Calculated properties

PW91 gives Ni₆AuCu₂Sn₃ intermetallic (P3̄m1, no. 164) (biaxial ε_∥ = +2%, (0001) plane) a density of states within about 0.4 eV of the Fermi level of 0.562 states/eV per atom.

PBE+D3(BJ) gives ordered PtSe₁.₅Te₀.₅ (P3m1, no. 156) a density of 9.840 g/cm³, a mean distance to the nearest neighbour of 2.597 Å, a lattice constant a of 3.634 Å, a lattice constant c of 11.14 Å and a mean distance from the Pt site to its 6 nearest neighbours of 2.604 Å.

r²SCAN gives TiWAl₄ intermetallic (Amm2, no. 38) a formation energy of -0.2 eV per atom.

optB88-vdW gives Heusler InAg₂Li an elastic constant C44 of 34.70 GPa and a Poisson's ratio (Hill average) of 0.384.

revPBE gives InGa3Al2N6 (P3m1) a calculated smallest direct gap of 0.961 eV.

rev-vdW-DF2 gives an atomically thin sheet of palladium niobium sulfide (PdNb₂S₆) (strained +1% along both in-plane axes) a density of states within about 0.2 eV of the Fermi level of 0.162 states/eV per atom, an energy relative to the unstrained cell of 2.265 meV/atom and a mean in-plane stress, positive in tension of 1.087 N/m.

PET-MAD-S 1.6+D3(BJ) (machine-learned potential) predicts that Ga4TeSe2S (P3m1) has a formation energy of -0.6 eV per atom.

revPBE predicts that magnesium cadmium zinc sulfide (Mg₃CdZn₂S₆) (P3m1, no. 156) (keeping the Mg₃CdZn₂Se₆ lattice) has a mean electron effective mass of 0.19 electron masses.

As measured, SiO2 (P3221) has a volume of 12.62 Å³/atom (diffraction). MACE-MPA-0+D3(BJ) (machine-learned potential) predicts that α-quartz SiO2 (P3221) has a volume of 13 Å³ per atom.

PBEsol gives Mn3GaN (Pm-3m) (+0.8% biaxial strain in the (001) plane) a net magnetic moment of 0.6 μB per atom.

RPBE gives KNa2BN2 (I4/mmm) a volume of 17 Å³ per atom.

PBE+D3(BJ) predicts that AuSbCl2I2 (P3m1) (at 3 GPa) has a volume of 27 Å³ per atom.

r²SCAN gives CaMg₂Bi₂ intermetallic (P3̄m1, no. 164) (+1% uniaxial deformation along [11̄00]) a calculated band gap of 1.0 eV.

PBE predicts that ordered In₀.₅Ga₀.₅Sb (P3m1, no. 156) (remark: doubtful) has a shear modulus (Hill average) of 22.51 GPa, a Young's modulus (Hill average) of 56.76 GPa, an elastic constant C11 of 71.57 GPa, an elastic constant C12 of 26.03 GPa, an elastic constant C13 of 18.57 GPa and an elastic constant C33 of 86.85 GPa.

rev-vdW-DF2 gives ordered GeS₀.₃₇₅Se₀.₃₇₅Te₀.₂₅ (Pm, no. 6) a hole mass (harmonic mean over directions) of 0.308 m_e.

rev-vdW-DF2 gives RuCuAl₂ intermetallic (P4/mmm, no. 123) a formation energy of -0.5 eV per atom.